Simulation summary

Within r2SCAN+rVV10, Sr4P (space group Pm-3m) is found to have a V/N of 45.0 Å^3/atom.

Within r²SCAN, U(BH4)3 (space group Fm-3c) is found to have a V/N of 11.5 Å^3/atom.

Within r2SCAN+rVV10, CdSe (space group I4/m) is found to have a V/N of 33.7 Å^3/atom. When CdSe (P63mc) is measured, the volume is 28.05 Å³/atom (diffraction).

PbTmInCl6 (space group P-31c) was studied in r2SCAN+rVV10, where its V/N equals 31.6 Å^3/atom.